La2CuInSe5 (Pnma): calculated and measured properties

Volume. Experiment gives 24.26 Å³/atom (295 K, diffraction). Calculations give 24.54 Å³/atom with r²SCAN and 24.43 Å³/atom with HSE06.